In experiments on LuFe2O4 (R-3m), the volume is 12.34 Å³/atom (diffraction). Within r2SCAN+U, monoclinic LuFe₂O₄ (lutetium iron oxide) (space group Pm, No. 6) is found to have a volume of 11.2 Å³ per atom.

Within r2SCAN, orthorhombic BiCu₃S₃ (bismuth copper sulfide) (space group P2₁2₁2₁, No. 19) is found to have an elastic constant (C44) of 23.4 GPa, an elastic constant (C55) of 23.8 GPa and an elastic constant (C66) of 12.1 GPa.

Within HSE06 with spin–orbit coupling, 3R-WS2 (space group R3m) is found to have a undoped conductivity over relaxation time (900 K) of 0.00097 ×10¹⁸ per Ω m s.

tetragonal SrMoO₃ (strontium molybdenum oxide) (space group P4/mmm, No. 123) was studied in r2SCAN+U, where its strongest Raman line efficiency equals 0 ×10⁻⁹ per cm per sr and its total Raman efficiency equals 0 ×10⁻⁹ per cm per sr.

triclinic SnZnCu₂Se₃S (space group P1, No. 1) was studied in HSE06 with spin–orbit coupling, where its undoped carriers of each sign (600 K) equals 3.7e+15 per cm³ and its undoped carriers of each sign (900 K) equals 1.4e+17 per cm³.

Mobile electrons in trigonal K₂PdF₆ (potassium palladium fluoride) (space group P-3m1, No. 164) was studied in r2SCAN with spin–orbit coupling, where its Seebeck coefficient at 900 K (doping 1e+18 per cm³) equals -849 μV/K, its Seebeck coefficient at 900 K (doping 1e+19 per cm³) equals -650 μV/K, its Seebeck coefficient at 900 K (doping 1e+20 per cm³) equals -452 μV/K and its Seebeck coefficient at 900 K (doping 1e+21 per cm³) equals -251 μV/K.

Within r2SCAN, triclinic AlInCu₂Se₂S₂ (space group P1, No. 1) is found to have a static dielectric constant of 10.2.

Within r2SCAN, monoclinic CsAsF₄ (space group P2₁, No. 4) is found to have a highest polar longitudinal frequency of 652 cm-1.

Within r2SCAN+U, monoclinic Ca₂W₃O₈ (calcium tungsten oxide) (space group Cm, No. 8) (evaluated at temperature T = 600 K) is found to have a frequency below which heat is carried (50%) of 58 cm-1 and a frequency below which heat is carried (90%) of 140 cm-1.

Within r2SCAN, Nb2O2(Se2O5)(SeO3)2 (space group Pc) (remark: signs depend on the cell's orientation) is found to have a Pockels coefficient (r21) of 1.62 pm/V, a Pockels coefficient (r42) of 1.62 pm/V, a Pockels coefficient (r33) of 1.50 pm/V, a Pockels coefficient (r23) of 0.89 pm/V, a Pockels coefficient (r62) of -0.69 pm/V and a Pockels coefficient (r53) of -0.54 pm/V.

Within r2SCAN+U, monoclinic CoMn₄O₈ (cobalt manganese oxide) (space group C2/m, No. 12) is found to have a rms displacement at 298 K (O, a) of 0.071 Å, a rms displacement at 298 K (O, b) of 0.069 Å and a rms displacement at 298 K (O, c) of 0.078 Å.

Experimentally, SrBe3O4 (P-62c) has a volume of 10.21 Å³/atom (diffraction). hexagonal SrBe₃O₄ (strontium beryllium oxide) (space group P-62c, No. 190) was studied in r2SCAN, where its volume equals 10.2 Å³ per atom.